Computed values

With transition-state theory on optB88-vdW//r²SCAN+rVV10, we obtain for the reaction Ru(dmbd)(CO)3 → Ru(dmbd)(CO)2* + CO* (Ru(dmbd)(CO)3 = tricarbonyl(2,3-dimethylbutadiene)ruthenium) at a full inhibitor layer of 3-hexyne (bound by hexyne → C6H9* + ½ H2; 2.7 per nm²), less one molecule per cell, on clean Cu(111) (1.48 nm² cell, gas at 10 Pa) (remark: not checked against measurements; from a constrained structure, not a true saddle; the inhibitors move aside, over an unknown barrier; the top may be a constrained point on the way into the layer; with estimated vibrations) an Arrhenius activation energy for reaction from the adsorbed state (250 °C) of 1.32 eV, a log10 of the surface reaction rate constant relative to the adsorbed state, k in s⁻¹, T = 250 °C of -0.6, a common logarithm of the rate coefficient for the reverse process (per second) at 250 °C of 8.1 and a log10 of the forward rate per site in s⁻¹ at 250 °C, ignoring the reverse reaction of -6.2.

Calculations on the removal of one surface atom as AlF(g) on initially bare Al(100), after adsorbing 6.3 F per nm² (1.27 nm² cell) with RPBE//r²SCAN+rVV10 (remark: not checked against measurements; a rebuilt layer, which a real surface needn't reach; an upper bound) yield an E<sub>removal</sub> (easiest site found, any ligands from the surface) of 2.02 eV.

With r²SCAN ΔSCF, we obtain for an O atom (of a hydroxyl; neighbours Ga at 1.90 Å (which has 4 O), Ga at 2.15 Å (5 O); H at 0.970 Å; 0.97 Å from the defect) at interstitial H (charge +1; as a hydroxyl; nearest metals Ga at 2.4 Å, Ga at 2.6 Å, Ga at 2.6 Å, Ga at 3.1 Å and Ga at 3.4 Å) in Ga<sub>2</sub>O<sub>3</sub> in the amorphous phase (remark: a learned potential made the glass; includes a lasting rearrangement of the glass; without the cell's charged background, about 0.2 eV higher per unit of positive charge) an O 1s core-level shift (CLS) from the mean O binding energy in the pristine film of 1.81 eV.

Calculations on the decomposition of surface-bound CH3C(O)CHCCHCH to surface-bound CH3C(O)CHCCHC and hydrogen adatom on Ir(111) with rev-vdW-DF2 (remark: this method missed its lab check) yield an activation energy from the adsorbed reactant of 0.53 eV.

With PBEsol ΔSCF on r²SCAN+rVV10 geometries, we obtain for an O atom (in C4MoO4; bonded to C and Mo) of reacted Mo(CO)6 (split into C4MoO4 (on Rh) and 2 × CO (on Rh)) on clean Rh(111) (coverage 1.01 per nm²) (remark: not checked against measurements; other products may be lower) a shift in oxygen 1s binding energy, referred to the vacuum level by adding the adsorbate-free surface's work function, from that of oxygen bonded to carbon in molybdenum hexacarbonyl vapor of -3.52 eV.

In the lab, RhO2 (P42/mnm) shows a formation enthalpy of -245 kJ/mol (extrapolated from measurements at 850 to 1,050 K, at 298 K, from a solid-state electrochemical cell's emf). Calculations on tetragonal RhO<sub>2</sub> [P4<sub>2</sub>/mnm] with RPBE//rev-vdW-DF2 (remark: not checked against measurements; open d shells are described poorly without a U) yield a formation energy of -0.61 eV per atom.

Calculations on adsorbed Mo(C<sub>2</sub>H<sub>4</sub>)I<sub>3</sub> on Mo(110) with r²SCAN+rVV10//rev-vdW-DF2 (remark: the same calculation in rev-vdW-DF2 missed its lab check; some starts fell apart, so it may be short-lived) yield an E<sub>f</sub> (vs. Mo(s), CH<sub>4</sub>(g), HI(g), H<sub>2</sub>(g)) of -5.98 eV.

With r²SCAN on HSE06 geometries, we obtain for the vacancy-C pair (V<sub>O</sub>–C<sub>O</sub>) in monoclinic ZrO<sub>2</sub> [P2<sub>1</sub>/c] (charge +1, spin 1/2, on the O site with 4 Zr at a mean 2.21 Å and the O site with 3 Zr at a mean 2.09 Å, about C1 symmetry, nucleus: Zr with 5 O at 2.05 to 2.18 Å and 1 C at 2.18 Å, 2.18 Å from the atom with the most spin) (remark: this charge is never the stable one) an e²qQ/h (⁹¹Zr) of -41.0 MHz and a N↑ − N↓ in the atom's Voronoi cell of 0.025 electrons.

With ωB97X-D3(BJ), we obtain for gaseous Ru(cod)⁺ (doublet, cation of: (1,5-cyclooctadiene)ruthenium) a Ru Hirshfeld charge of 0.64 e, a Hirshfeld charge on the 1,5-cyclooctadiene ligand of 0.36 e, a Hirshfeld spin population on the Ru atom of 0.99 and a Hirshfeld spin population on the 1,5-cyclooctadiene ligand of 0.01.

With transition-state theory on rev-vdW-DF2//r²SCAN+rVV10, we obtain for the reaction SiH2Cl2(g) → SiH2Cl* + Cl* (dissociative adsorption) at the two atoms of one dimer (bare Si and bare Si) on H-precovered Si(001)-(2×1), reaction site excepted, with one Ga atom as the nearest non-bonded top-layer neighbour of like type (no H on Ga, 2.36 nm² cell) (remark: r2SCAN+rVV10 missed its lab check on barriers) a log10 of the surface reaction rate constant in s⁻¹, starting from the adsorbed state, at 800 °C of 11.3 and a log10 of the surface reaction rate constant in s⁻¹, starting from the adsorbed state, at 1000 °C of 11.4.

With DFT-r2SCAN, we obtain for an O atom (bonded to 2 In and 1 Zn; 2.84 Å from the defect) at an O vacancy (charge +2; the missing O was bonded to 1 In, 2 Ga and 1 Zn; nearest metals Ga at 2.1 Å, In at 2.2 Å, Ga at 2.3 Å, Zn at 2.4 Å and Ga at 3.6 Å) in a-InGaZnO<sub>4</sub> obtained at a quenching rate of 270 K ps⁻¹ (remark: not checked against measurements; a learned potential made the glass; without the cell's charged background, about 0.2 eV higher per unit of positive charge; with the core hole its sign may differ) an initial-state O 1s core-level shift (CLS) from the mean O binding energy in the defect-free film of 0.04 eV and an initial-state chemical shift of the O 1s XPS binding energy from the same atom's defect-free value of 0.21 eV.

With DFT-HSE06, we obtain for interstitial Cl in amorphous In-Ga-Zn oxide (In:Ga:Zn = 5:1:3) (at a site where it rests at charge -1 as a chloride ion, with Cl bonded to Zn at 2.24 Å, Zn at 2.62 Å, In at 2.64 Å, Fermi level at the conduction band minimum, against ½Cl2) (remark: a learned potential made the glass; not checked against measurements; one site in one model; includes a lasting rearrangement of the glass) an energy of formation for charge state -1 of -0.62 eV.